Computed values

Within LDA, bridgmanite (magnesium metasilicate) is found to have a theoretical electronic band gap of 6.25 eV. Experimentally, MgSiO3 (enstatite, Pbca) has a band gap of 8.8 eV (300 K, normal-incidence specular reflectance). rhombohedral bismuth iron oxide (space group R3c, No. 161) (+3% biaxial strain in the (0001) plane) was studied in GGA-PBEsol, where its theoretical electronic band gap equals 0.85 eV. Within GGA-PBEsol, InAuO (space group Cmme) (-3% biaxial strain in the (100) plane) is found to have a theoretical electronic band gap of 0.00 eV. Within HSE06@PBE, γ-InSe (space group R3m) is found to have a theoretical electronic band gap of 1.00 eV. Experiment gives it a band gap of 1.26 eV (300 K, Photoluminescence). Within GW (G0W0 from PBE), InGaAl2O6 (space group R3, No. 146) is found to have a theoretical electronic band gap of 5.25 eV. Within LDA, CrW (space group Cmmm, No. 65) is found to have a theoretical electronic band gap of 0.00 eV. Within GGA-PBE, NbW2Mo (space group Imm2, No. 44) (+5.4% shear strain between [001] and [100]) is found to have a theoretical electronic band gap of 0.00 eV. yttrium orthoniobate (YNbO4) (space group Cmmm, No. 65) (on the lattice of BiNbO4) was studied in HSE06@PBE, where its theoretical electronic band gap equals 4.13 eV. Measurements on unstrained YNbO4 (monoclinic fergusonite, C2/c) find a band gap of 4.56 eV (powder, 300 K, diffuse reflectance). Within HSE, HfGe2SiO8 (space group P3m1) is found to have a theoretical electronic band gap of 5.12 eV. NbP (space group I41md) (-4.5% biaxial strain in the (100) plane) was studied in B3LYP, where its theoretical electronic band gap equals 0.00 eV. As measured, unstrained NbP (non-centrosymmetric tetragonal, I41md) has a band gap of 0 eV (metallic, no gap). A sheet of NiBi2S2Te2 was studied in GGA-PBEsol, where its theoretical electronic band gap equals 0.00 eV. Si5Ge3 (space group P-43m, No. 215) was studied in PBE0@PBE, where its theoretical electronic band gap equals 1.66 eV. Within PBE+D3(BJ), Mo2S3Se (space group P-3m1, No. 164) (+1.5% shear strain between [1-100] and [11-20]) is found to have a theoretical electronic band gap of 0.53 eV. Experimentally, Mo2S3Se (alloy, P63/mmc) has an optical gap of 1.79 eV (1 layer, photoluminescence). Within GGA-PBE, Sc2GaAl2N5 (space group C2/m, No. 12) (on the lattice of Sc2InAl2N5) is found to have a theoretical electronic band gap of 1.15 eV. Within HSE06@PBE, LaYTaNbO8 (space group P2, No. 3) (-0.75% biaxial strain in the (001) plane) is found to have a theoretical electronic band gap of 5.51 eV. Within r²SCAN, ScAs (space group Fm-3m) (at 16 GPa) is found to have a theoretical electronic band gap of 0.00 eV. Within r²SCAN, MoReS2Se2 (space group P3m1, No. 156) (at 1.5 GPa) is found to have a theoretical electronic band gap of 0.00 eV. Within GLLB-SC, B2Te3 (space group R-3c, No. 167) is found to have a theoretical electronic band gap of 0.80 eV. Within PBE+U, MgZn3O4 (space group I-42m, No. 121) (-1.2% biaxial strain in the (001) plane) is found to have a theoretical electronic band gap of 1.87 eV. As measured, MgZn3O4 (alloy, P63mc) has a band gap of 3.83 eV (film, optical absorption). Within RPBE, Sn2Ge5Si (space group P3m1, No. 156) is found to have a theoretical electronic band gap of 0.00 eV. MgZnO2 (space group P3m1, No. 156) (+1% biaxial strain in the (0001) plane) was studied in GW (G0W0 from PBE), where its theoretical electronic band gap equals 3.08 eV. When MgZnO2 (alloy, P63mc) is measured, the band gap is 4.5 eV (film). Within r²SCANh, red copper oxide (Cu2O) (space group Pn-3m, No. 224) is found to have a theoretical electronic band gap of 1.56 eV. Experimentally, Cu2O (Pn-3m) has a band gap of 2.02 eV. Within SCAN, RbSrLaWO6 (space group F-43m) is found to have a theoretical electronic band gap of 2.83 eV. Ta5MoN6 (space group P-31m, No. 162) was studied in LDA, where its theoretical electronic band gap equals 0.00 eV.